| compound | symmetry | system | method | remark | result | measured |
|---|---|---|---|---|---|---|
| MgGeF<sub>4</sub> | C2 | - | r²SCAN+rVV10 and r²SCAN | signs depend on the cell's orientation | piezoelectric stress coefficient e<sub>14</sub> 0.18 C m⁻²; piezoelectric stress coefficient e<sub>16</sub> -0.12 C m⁻²; piezoelectric stress coefficient e<sub>21</sub> 0.08 C m⁻²; piezoelectric stress coefficient e<sub>22</sub> -0.14 C m⁻²; piezoelectric stress coefficient e<sub>23</sub> -0.07 C m⁻²; piezoelectric stress coefficient e<sub>25</sub> -0.14 C m⁻² | - |
| Y<sub>4</sub>MnOS<sub>6</sub> | P6<sub>3</sub>mc | - | r²SCAN and HSE06 | - | frequency of the most intense IR-active phonon 182 cm^-1; infrared intensity I<sub>IR</sub> of the strongest IR-active phonon 2105 km/mol; infrared intensity sum 8035 km/mol; highest infrared-active longitudinal optical mode frequency 470 cm^-1 | - |
| dehydroxylated pyrophyllite (Al2Si4O11) | P-1 | electrons | HSE06 + spin-orbit coupling | - | peak τ-scaled power factor σS²/τ at 300 K 2.9 ×10¹⁰ W/(m K² s); peak τ-scaled power factor σS²/τ at 600 K 8.3 ×10¹⁰ W/(m K² s); peak τ-scaled power factor σS²/τ at 900 K 15 ×10¹⁰ W/(m K² s) | - |
| YInTe<sub>3</sub> | Ama2 | - | r²SCAN+rVV10 | has imaginary modes | most negative phonon frequency -9 cm^-1; highest phonon frequency ω<sub>max</sub> 201 cm^-1; frequency of the highest longitudinal optical (LO) mode at the Γ point 201 cm^-1 | - |
| HgCdTe2 | I-42d | at 300 K | r²SCAN+rVV10 | - | cutoff frequency for 50% of the phonon heat transport in 100 nm grains 31 cm^-1; cutoff frequency for 90% of the phonon heat transport in 100 nm grains 81 cm^-1 | - |
| Hf<sub>5</sub>Ga<sub>2</sub>C<sub>3</sub> | R-3m | - | r2SCAN meta-GGA | - | density of states at the Fermi level with spin-orbit coupling 0.23 per eV per atom | - |
| Cu2MnSnTe4 | I-42m | - | r²SCAN+rVV10 | - | mean on-site force constant Φ<sub>ii</sub> of Cu 68 N/m; mean on-site force constant Φ<sub>ii</sub> of Mn 90 N/m; mean on-site force constant Φ<sub>ii</sub> of Sn 140 N/m; mean on-site force constant Φ<sub>ii</sub> of Te 117 N/m | - |
| low-temperature lithium orthoarsenate | - | calculated at 300 K | r2SCAN meta-GGA | - | frequency at which the normalised accumulated lattice thermal conductivity reaches 50% 84 cm^-1; frequency at which the normalised accumulated lattice thermal conductivity reaches 90% 231 cm^-1 | - |
| SrBi<sub>2</sub>F<sub>8</sub> | C2/m | n-type conduction | r²SCAN + spin-orbit coupling | - | S (900 K, doping 1e+18 cm⁻³) -808 uV/K; S (900 K, doping 1e+19 cm⁻³) -609 uV/K; S (900 K, doping 1e+20 cm⁻³) -411 uV/K; S (900 K, doping 1e+21 cm⁻³) -210 uV/K | - |
| Cs<sub>3</sub>BiO<sub>3</sub> | P2<sub>1</sub>3 | - | r²SCAN+rVV10 | - | mean on-site force constant Φ<sub>ii</sub> of Cs 42 N/m; mean on-site force constant Φ<sub>ii</sub> of Bi 338 N/m; mean on-site force constant Φ<sub>ii</sub> of O 118 N/m | - |
| Ni<sub>2</sub>B (dinickel boride) | I4/mcm | calculated at 300 K | r2SCAN meta-GGA | metallic, and in good metals electrons carry most of the heat; the lattice part leaves out scattering by electrons, so may be too high | electron thermal conductivity k<sub>e</sub> at 300 K (WF law) 90 W/m-K; κ<sub>L</sub>,a 14 W/m-K; phonon thermal conductivity along b 14 W/m-K; c-axis lattice thermal conductivity 15 W/m-K | thermal conductivity = 54.8 W/(m K) |
| AlPO<sub>4</sub> (aluminium orthophosphate) | P2<sub>1</sub> | - | HSE06 hybrid DFT | - | clamped-ion dielectric permittivity ε(∞) 2.06; refractive index n 1.44; optical birefringence 0.003; reflectance in the transparent region below the gap 0.032; optical polarizability 5.75 Å³ per formula unit | AlPO4 (P3221): electronic permittivity = 2.32 (in the basal plane, optical value quoted from Weber's handbook); AlPO4 (berlinite, P3121): refractive index = 1.524 (mean of ordinary and extraordinary indices, wavelength not clearly stated) |